DFT results

Ga2InAs2Sb (space group I-4m2, #119) by GGA-PBEsol => C44 41.03 GPa, Voigt-Reuss-Hill Poisson ratio ν_VRH 0.265, Vickers hardness (empirical model) 4.831 GPa, longitudinal sound velocity vl (polycrystalline) 4.268 km s⁻¹, polycrystalline shear wave velocity 2.412 km s⁻¹, elastic-constant Debye temperature TD 268.0 K
LiBGeS4 (space group I-4, #82) by PET-OMat-S+D3(BJ) (machine-learned potential) => C44 33.93 GPa, Voigt-Reuss-Hill Poisson ratio ν_VRH 0.286, longitudinal sound velocity vl (polycrystalline) 5.237 km s⁻¹, polycrystalline shear wave velocity 2.869 km s⁻¹, elastic-constant Debye temperature TD 360.0 K
HfTaVC2 (space group R3m, #160) by SevenNet-0 (machine-learned potential) => C44 62.15 GPa, Voigt-Reuss-Hill Poisson ratio ν_VRH 0.368, longitudinal sound velocity vl (polycrystalline) 5.408 km s⁻¹, polycrystalline shear wave velocity 2.474 km s⁻¹, elastic-constant Debye temperature TD 354.8 K
chalcopyrite CdSnAs2 by PET-OMAD-S (machine-learned potential) => C44 33.04 GPa, Voigt-Reuss-Hill Poisson ratio ν_VRH 0.302, longitudinal sound velocity vl (polycrystalline) 3.918 km s⁻¹, polycrystalline shear wave velocity 2.086 km s⁻¹, elastic-constant Debye temperature TD 228.5 K [experiment: transverse speed of sound = 2.06 km/s, Debye temperature = 234 K (from data near 4 K, thermal conductivity)]
Hf2ZrC2N (space group P-3m1, #164) by PET-OMAD-S (machine-learned potential) => C44 183.4 GPa, Voigt-Reuss-Hill Poisson ratio ν_VRH 0.219, longitudinal sound velocity vl (polycrystalline) 6.395 km s⁻¹, polycrystalline shear wave velocity 3.836 km s⁻¹, elastic-constant Debye temperature TD 549.8 K
Sr2N (space group R-3m) by PET-OMAD-S (machine-learned potential) => C44 1.89 GPa, Voigt-Reuss-Hill Poisson ratio ν_VRH 0.277
alpha-Zr (space group P63/mmc), at 3 GPa by PET-OMAD-S (machine-learned potential) => C44 25.03 GPa, Voigt-Reuss-Hill Poisson ratio ν_VRH 0.369, longitudinal sound velocity vl (polycrystalline) 4.392 km s⁻¹, polycrystalline shear wave velocity 2.001 km s⁻¹, elastic-constant Debye temperature TD 240.6 K [experiment: Zr (P63/mmc) at ambient pressure: Poisson's ratio = 0.34 (polycrystal, crystal bar), longitudinal speed of sound = 4.65 km/s (polycrystal, 293 K), transverse speed of sound = 2.261 km/s, Debye temperature = 291 K (compiled low-temperature limit); Zr (hexagonal, P63/mmc) at ambient pressure: C44 = 32 GPa (single crystal, 293 K)]
AgMo3 (space group Pm-3m, #221) by GGA-PBEsol => C44 162.1 GPa, Voigt-Reuss-Hill Poisson ratio ν_VRH 0.325, longitudinal sound velocity vl (polycrystalline) 5.917 km s⁻¹, polycrystalline shear wave velocity 3.014 km s⁻¹, elastic-constant Debye temperature TD 404.2 K
MgAgSn (space group F-43m) by TPSS => C44 26.06 GPa, Voigt-Reuss-Hill Poisson ratio ν_VRH 0.341, longitudinal sound velocity vl (polycrystalline) 3.827 km s⁻¹, polycrystalline shear wave velocity 1.881 km s⁻¹, elastic-constant Debye temperature TD 221.5 K
Ge3Si (space group P3m1), -3% biaxial strain in the (0001) plane by GGA-PBEsol => C44 39.64 GPa, E_strained − E_unstrained 24.32 meV/atom, half-trace of the in-plane stress tensor (compression negative) -6.249 GPa, Voigt-Reuss-Hill Poisson ratio ν_VRH 0.264, longitudinal sound velocity vl (polycrystalline) 5.749 km s⁻¹, polycrystalline shear wave velocity 3.255 km s⁻¹
ScAgO2 (space group P63/mmc, #194) by PET-OMAD-S (machine-learned potential) => C44 2.37 GPa, Voigt-Reuss-Hill Poisson ratio ν_VRH 0.407
Heusler AuAgZn2 by GGA-PBEsol => C44 64.45 GPa, Voigt-Reuss-Hill Poisson ratio ν_VRH 0.405
K4ZnP2 (space group R-3m, #166) by PET-OMAD-S (machine-learned potential) => C44 4.84 GPa, Voigt-Reuss-Hill Poisson ratio ν_VRH 0.298, longitudinal sound velocity vl (polycrystalline) 3.759 km s⁻¹, polycrystalline shear wave velocity 2.018 km s⁻¹, elastic-constant Debye temperature TD 208.8 K
Ti2NbCN2 (space group P3m1, #156) by PET-OMat-S (machine-learned potential) => C44 164.8 GPa, Voigt-Reuss-Hill Poisson ratio ν_VRH 0.263, longitudinal sound velocity vl (polycrystalline) 8.683 km s⁻¹, polycrystalline shear wave velocity 4.926 km s⁻¹, elastic-constant Debye temperature TD 749.8 K
TlBiS2 (space group R-3m, #166) by PET-OMAD-S (machine-learned potential) => C44 28.97 GPa, Voigt-Reuss-Hill Poisson ratio ν_VRH 0.284, longitudinal sound velocity vl (polycrystalline) 3.076 km s⁻¹, polycrystalline shear wave velocity 1.691 km s⁻¹, elastic-constant Debye temperature TD 189.2 K
SrAg2Si2 (space group I4/mmm, #139) by PET-OMAD-S (machine-learned potential) => C44 55.32 GPa, Voigt-Reuss-Hill Poisson ratio ν_VRH 0.260, longitudinal sound velocity vl (polycrystalline) 4.733 km s⁻¹, polycrystalline shear wave velocity 2.696 km s⁻¹, elastic-constant Debye temperature TD 331.3 K